PET-MAD-S 1.6 (machine-learned potential) run on N3NbZr2 [P-3m1], under biaxial strain of -1% in the (0001) plane finished: strain-induced change in total energy = 2.204 meV atom⁻¹, mean in-plane stress σ_∥ (positive = tensile) = -2.911 GPa
DFT-PBEsol run on Pb2SSe [P4/mmm], +2.4% biaxial strain in the (001) plane finished: V/N = 28.2 Å^3/atom
GFN1-xTB (tight binding) run on silver [Fm-3m] finished: V/N = 18.9 Å^3/atom; vs expt.: volume = 17.06 Å³/atom (diffraction)
DFT-PBE run on HfIn3N4 [Pm-3m], lattice fixed to that of HfTi3N4 finished: DOS near E_F (about ±0.2 eV) = 0.217 states/eV per atom